Calculated properties

Compound & Space group & System & experiment & Theory & Remark & Result \\
\hline
InAlO₃ & Cm & - & - & LDA & - & atomic volume 10.8 Å^3/atom \\
Cu₂Al₃(0001) & P-3m1 & film thickness 5.0 Å & - & EAM (force field) & - & surface energy γ 0.99 J/m² \\
SiGe & Ama2 & - & - & PBE0@PBE & - & theoretical minimum vertical band gap 1.662 eV \\
4H-metallic silver & P6₃/mmc & - & - & r²SCAN & - & density of states N(E) averaged over approximately EF ± 0.4 eV 0.261 states/eV per atom \\
ScAg & - & (110) film, approximately 10 Å thick, with Li on the outermost Sc sites & - & GGA-PBEsol & - & density of states N(E) averaged over approximately EF ± 0.2 eV 0.542 states/eV per atom \\
Ag₅Pb₂O₆ & P-31m & neutral interstitial nitrogen (Nᵢ), 26-atom cell, μi = μi(pure element) & - & GGA-PBEsol & - & defect formation enthalpy ΔHf 2.68 eV \\
TiSnSe₂S₂ & - & sheet & - & revPBE & - & density of states N(E) averaged over approximately EF ± 0.4 eV 0.251 states/eV per atom \\
zinc silicon nitride(11-20) & P3m1 & film thickness 4.6 Å & - & MACE-MPA-0 (machine-learned potential) & - & surface energy γ 1.25 J/m² \\
ordered Ga₀.₅Al₀.₅Sb(010) & Pmc2₁ & film thickness 7.5 Å & - & GGA-PBE & doubtful: it includes the strain energy of another functional's geometry & surface energy γ 0.48 J/m² \\
RbLiS & P4/nmm & Sb substituting for S, 1 in 8 & - & r²SCAN & - & net spin magnetic moment per cell 1 μ_B; max. atomic spin moment ms 0.295 μ_B \\
PdNiGe2 & P21/m & - & - & PET-OMat-S (machine-learned potential) & - & lowest zone-center optical phonon frequency (negative if imaginary) 86.08 1/cm \\
ordered Hf₀.₂₅Zr₀.₇₅O₂ & I-42m & substitutional yttrium on the zirconium site (Y_Zr) (site 2 of 2), 16.7% Y doping & - & r²SCAN & - & length of lattice vector a 5.140 Å; unit cell dimension c 10.43 Å; avg. dopant–NN distance (4 neighbors) 2.261 Å; volumetric strain based on volume per atom 2.358 % \\
Heusler VMn₂Al(110) & - & film thickness 4.1 Å & - & GGA-PBE & doubtful & theoretical band-gap energy 0.00 eV \\
copper aluminium ditelluride(110) & I-42d & film thickness 8.5 Å & - & PET-OMat-S+D3(BJ) (machine-learned potential) & - & surface energy γ 0.56 J/m² \\
Ti₂NbN₃(010) & Immm & film thickness 8.6 Å & - & GGA-PBE & - & density of states N(E) averaged over approximately EF ± 0.2 eV 0.530 states/eV per atom \\
ordered Zr₀.₅Ti₀.₅C & P4/mmm & - & - & MACE-MPA-0 (machine-learned potential) & - & atomic volume 11.9 Å^3/atom \\
chromium monoboride(001) & Cmcm & film thickness 7.2 Å & - & MACE-MPA-0 (machine-learned potential) & - & surface energy γ 3.59 J/m² \\
infinite-layer CaCuO₂ & - & neutral calcium on the copper site (Ca_Cu), 32-atom cell, μi = μi(pure element) & - & GGA-PBE & - & defect formation enthalpy ΔHf -2.81 eV \\
HfPtSe4 & - & sheet & - & GGA-PBE & - & ionization potential (IP) 5.51 eV \\
SnGeSi4 & Imm2 & (010) surface, 6.0 Å film, hydrogen-capped & - & LDA & doubtful: it includes the strain energy of another functional's geometry & excess energy per unit surface area vs. the bulk and free H₂ molecules 0.040 J/m² \\
gallium monosulfide & R-3m & - & GaS (3-layer polytype, R-3m): band gap 2.55 eV (film, room-temperature photoluminescence) & PBE+D3(BJ) & - & theoretical band-gap energy 1.51 eV \\
B2 MgAu & Pm-3m & (110) surface, 9.2 Å film & - & GGA-PBEsol & - & surface energy γ 0.98 J/m² \\
Ti₈Al₄CN₃ & P-3m1 & - & - & r²SCAN & - & density of states N(E) averaged over approximately EF ± 0.4 eV 0.422 states/eV per atom \\
HfTiN & Pmn2₁ & neutral hafnium on the titanium site (Hf_Ti), 24-atom cell, μi = μi(pure element) & - & MACE-MPA-0 (machine-learned potential) & - & defect formation enthalpy ΔHf 0.09 eV \\
dicesium tin hexaiodide(111) & Fm-3m & film thickness 13.9 Å & - & GGA-PBE & - & CBM depth below vacuum 5.23 eV \\
Sr2FeO4 & I4/mmm & (001) surface, 6.2 Å film & - & GGA-PBE & - & mean distance to the closest neighbouring atom 2.118 Å; slab thickness between the outermost nuclei 3.836 Å; minimum interatomic distance 1.918 Å \\
Si₃C & R-3m & neutral missing silicon atom (V_Si) (next to 1 C), Si-rich limit, 32-atom supercell & - & r²SCAN & - & defect formation enthalpy ΔHf 0.42 eV \\
Ti₄PtNi₃Si₄ & Pm & neutral missing nickel atom (V_Ni) (site 1 of 3), 24-atom cell, μi = μi(pure element) & - & r2SCAN+rVV10 & doubtful: it includes the strain energy of another functional's geometry & defect formation enthalpy ΔHf 2.54 eV \\
CSi₅ & C2/m & - & - & LDA & - & E_form 0.26 eV/atom \\
ordered CsBr₀.₂₅Cl₀.₇₅ & Im-3m & - & - & GGA-PBEsol & - & theoretical band-gap energy 4.92 eV \\
GeSi₄C & P3m1 & - & - & r2SCAN+rVV10 & - & density of states N(E) averaged over approximately EF ± 0.4 eV 0.082 states/eV per atom \\
alpha-cristobalite-like carbon dioxide(100) & - & film thickness 6.1 Å & - & LDA & - & ionization potential (IP) 9.20 eV \\